DFT results

Within MACE-MPA-0 (machine-learned potential), ordered GaAlSi0.75Ge0.25O5 [P1] is found to have a cell volume per atom of 11.8 Å3/atom.

Within LDA, FeOCl-type INTi is found to have a cell volume per atom of 20.0 Å3/atom. In the lab, INTi (Pmmn) shows a volume of 20.68 Å³/atom (diffraction).

intermetallic CuAl3 [C2/m] was studied in EAM (force field), where its cell volume per atom equals 15.5 Å3/atom.

Within PET-OMat-S+D3(BJ) (machine-learned potential), AsGa3Sb2 [I-4m2] is found to have a cell volume per atom of 26.8 Å3/atom.

Within vdW-DF-cx, BrF3Na4 [Pm-3m] is found to have a cell volume per atom of 17.8 Å3/atom.

Within PET-MAD-S 1.6 (machine-learned potential), intermetallic Ga4AlZn3 [Imm2] is found to have a cell volume per atom of 17.7 Å3/atom.

Within GGA-PBEsol, intermetallic NiFe [P-6m2] is found to have a cell volume per atom of 10.8 Å3/atom. As measured, NiFe (P4/mmm) has a volume of 11.49 Å³/atom (diffraction).

CoSbO4 [Imma] was studied in vdW-DF, where its cell volume per atom equals 13.3 Å3/atom.

intermetallic RhCo [P-6m2] was studied in PET-OMat-S (machine-learned potential), where its cell volume per atom equals 12.7 Å3/atom.

Within MACE-MPA-0 (machine-learned potential), anti-NiAs-type NNb is found to have a cell volume per atom of 10.9 Å3/atom. When it is measured, the volume is 10.55 Å³/atom (diffraction).

Within LDA, BaNiS2 (barium nickel sulfide) [P4/nmm] is found to have a cell volume per atom of 20.2 Å3/atom. Experiment gives BaNiS2 (P4/nmm) a volume of 21.82 Å³/atom (diffraction).

Within MACE-MPA-0 (machine-learned potential), PtNiSi2 [Pmc21] is found to have a cell volume per atom of 13.7 Å3/atom.

Within GGA-PBEsol, MgHfO3 [C2/m] is found to have a cell volume per atom of 12.3 Å3/atom.

Cd4SeS3 [P-43m] was studied in revPBE, where its cell volume per atom equals 27.5 Å3/atom.

Within SevenNet-l3i5 (machine-learned potential), orthorhombic O3SrZr [Pnma] is found to have a cell volume per atom of 14.3 Å3/atom. Measurements on it find a volume of 13.79 Å³/atom (diffraction).

Within GGA-PBEsol, LaLuY2O6 (lanthanum lutetium yttrium oxide) [Pm] is found to have a cell volume per atom of 13.8 Å3/atom.

intermetallic TiNbCo6 [P4/mmm] was studied in GGA-PBEsol, where its cell volume per atom equals 11.2 Å3/atom.

intermetallic ThAl2 [P6/mmm] was studied in r²SCAN, where its cell volume per atom equals 23.4 Å3/atom. In experiments on ThAl2 (P6/mmm), the volume is 23.13 Å³/atom (diffraction).

Within r2SCAN+rVV10, cubic BaSi2 is found to have a cell volume per atom of 25.2 Å3/atom. In the lab, BaSi2 (P-3m1) shows a volume of 25.20 Å³/atom (diffraction).

Within r²SCAN, beta-GaInO3 is found to have a cell volume per atom of 12.3 Å3/atom. In the lab, GaInO3 (P63/mmc) shows a volume of 11.42 Å³/atom (diffraction).

dhcp La [P63/mmc] was studied in CHGNet 0.3.0 (machine-learned potential), where its cell volume per atom equals 37.7 Å3/atom. Experiment gives it a volume of 37.42 Å³/atom (diffraction).

NaN3 [C2/m] was studied in GGA-PBEsol, where its cell volume per atom equals 14.5 Å3/atom.

ordered Sn2.5Ge0.5N4 [Pm] was studied in PET-MAD-S 1.6+D3(BJ) (machine-learned potential), where its cell volume per atom equals 15.7 Å3/atom.

Within GGA-PBEsol, HfTi3 [Imm2] is found to have a cell volume per atom of 18.0 Å3/atom.